DFT results

* ZrPtGa (P63/mmc), +1.5% uniaxial strain along [11-20]: r2SCAN+SOC (remark: doubtful) strain energy 2.632 meV per atom
* Ga$_{2}$AlN$_{2}$As (Imm2): DFT (PBEsol) transverse elastic wave velocity in the polycrystal 3.658 km/s, Debye temperature from elastic constants 500.1 K
* γ-nickel(II) orthosilicate, (110) in-plane biaxial strain of -0.8%: HSE06 hybrid DFT calculated VBM–CBM gap 4.6 eV
* Pb$_{5}$C$_{4}$Ge (Cm): r2SCAN meta-GGA density of electronic states g(E) within roughly 0.2 eV on either side of the Fermi level 0.103 states/eV per atom
* ordered Ge$_{0.3}$Si$_{0.7}$ (R3m): rSCAN (remark: doubtful: it includes the strain energy of another functional's geometry) formation enthalpy 0.0 eV per atom
* cristobalite-type germania (P4$_{1}$2$_{1}$2), (110) in-plane biaxial strain of +3%: r2SCAN+D3(BJ)-ATM (remark: without LO-TO splitting) highest phonon wavenumber at q = 0 (without LO–TO splitting) 950 cm⁻¹ [experiment: unstrained GeO2 (rutile-type, P42/mnm): highest zone-centre phonon = 873 cm⁻¹ (300 K, micro-Raman spectroscopy)]
* MnP-type nickel germanide, (001) in-plane biaxial strain of -2%: MACE-MPA-0 (machine-learned potential) strain energy 6.354 meV per atom, mean biaxial stress (tension positive) -3.777 GPa
* CdZn4SeTe4 (R3m): HISS volume per atom 28 A^3/atom
* MgNa2SiSe4 (I-42m): DFT (PBEsol) total (electronic + ionic) dielectric constant 7
* Mg3NBi (Pm-3m): DFT (PBEsol) m$_{h}$* (harmonic average over directions) 0.113 m0, polycrystalline shear modulus in the Voigt-Reuss-Hill approximation 57.72 GPa, E$_{VRH}$ 138.6 GPa, elastic constant C$_{11}$ 137.3 GPa, elastic constant C$_{12}$ 47.27 GPa
* TiV$_{3}$C$_{2}$P$_{2}$ (P3m1): DFT (PBEsol) formation enthalpy -0.9 eV per atom
* BaPb$_{2}$S$_{3}$ (Immm): PET-OMat-S (machine-learned potential) volume per atom 29 A^3/atom
* chalcopyrite magnesium silicon phosphide, [100], [001] shear strain component = +2.25%: r2SCAN meta-GGA (remark: without LO-TO splitting) highest phonon wavenumber at q = 0 (without LO–TO splitting) 483 cm⁻¹
* Fe$_{4}$CoNi (P2/m): r2SCAN meta-GGA (remark: doubtful: the cell and its end members may not have kept one structure) E$_{mix}$ (ref. Fe$_{2}$Co and Fe$_{2}$Ni, both I4/mmm) -0.792 meV per atom
* BiTeS (C2/m): DFT (PBEsol) cell length a 15.14 angstrom, b lattice parameter 4.244 angstrom, lattice parameter c 5.666 angstrom, mass density 6.768 g cm⁻³, mean nearest-neighbour distance 2.727 angstrom, conventional unit-cell parameter β 96.32 deg
* MgSi$_{2}$O$_{5}$ (Cmcm): HSE06 hybrid DFT calculated VBM–CBM gap 6.3 eV
* c-titanium(IV) sulfide, (110) in-plane biaxial strain of -1.5%: r2SCAN meta-GGA volume per atom 19 A^3/atom [experiment: unstrained TiS2 (C2/m): volume = 39.12 Å³/atom (diffraction)]
* CaMg$_{2}$H$_{6}$ (P4/mmm): PET-OMAD-S (machine-learned potential) lowest zone-center optical phonon frequency (negative if imaginary) 154.0 cm⁻¹
* CaMgBiCl (R$\bar{3}$m): r2SCAN+D3(BJ) lowest zone-center optical phonon frequency (negative if imaginary) 50.99 cm⁻¹
* K$_{4}$HClBr$_{2}$ (P2/m), (001) in-plane biaxial strain of +1.5%: DFT (PBEsol) strain energy 1.022 meV per atom, mean biaxial stress (tension positive) 0.345 GPa
* MgZn$_{2}$As$_{2}$ (P$\bar{3}$m1): HSE06 hybrid DFT Debye temperature from elastic constants 317.6 K
* Li$_{2}$MgCl$_{4}$ (Cmmm): SevenNet-l3i5 (machine-learned potential) formation enthalpy -1.9 eV per atom
* Mg$_{3}$SSe$_{2}$ (Immm), under 10 GPa: r2SCAN meta-GGA volume per atom 17 A^3/atom
* Nb$_{3}$Bi (Pm$\bar{3}$n): PET-OMAD-S (machine-learned potential) Poisson's ratio (Voigt–Reuss–Hill average) 0.321, polycrystalline longitudinal sound velocity 4.772 km/s, transverse elastic wave velocity in the polycrystal 2.450 km/s, Debye temperature from elastic constants 307.6 K
* RaSrSTe (R3m), uniaxial strain ε = +2% along [0001]: PET-MAD-S 1.6 (machine-learned potential) strain energy 1.332 meV per atom, uniaxial tensile stress (negative in compression) 0.602 GPa
* LiCa$_{2}$PSe (P4/mmm): LAK average electron effective mass 0.27 m0
* chalcopyrite lithium indium telluride, (110) in-plane biaxial strain of +0.8%: r2SCAN+D3(BJ) calculated min. direct gap 1.952 eV [experiment: unstrained LiInTe2 (chalcopyrite, I-42d): band gap = 1.46 eV]
* CdZn2S3 (P63mc): DFT (PBEsol) volume per atom 21 A^3/atom
* ordered Sn$_{0.5}$Ge$_{0.5}$ (P$\bar{3}$m1): optB88-vdW density of electronic states g(E) within roughly 0.2 eV on either side of the Fermi level 0.230 states/eV per atom, average electron speed at the Fermi level 3.990 10⁵ m/s
* YSi$_{2}$Ge$_{2}$ (P$\bar{3}$m1): DFT (PBEsol) lowest zone-center optical phonon frequency (negative if imaginary) 107.7 cm⁻¹
* SrSnV$_{2}$O$_{8}$ (P$\bar{3}$m1): PET-OMat-S (machine-learned potential) polycrystalline shear modulus in the Voigt-Reuss-Hill approximation 10.67 GPa, E$_{VRH}$ 30.43 GPa, Poisson's ratio (Voigt–Reuss–Hill average) 0.426, polycrystalline longitudinal sound velocity 4.715 km/s, transverse elastic wave velocity in the polycrystal 1.689 km/s, Debye temperature from elastic constants 226.0 K
* Sr$_{2}$Nb$_{2}$O$_{7}$ (strontium pyroniobate) (C2/m), at the lattice parameters of Ca$_{2}$Nb$_{2}$O$_{7}$: HSE06 hybrid DFT calculated min. direct gap 5.809 eV [experiment: unstrained Sr2Nb2O7 (layered perovskite, Cmc21): band gap = 3.9 eV]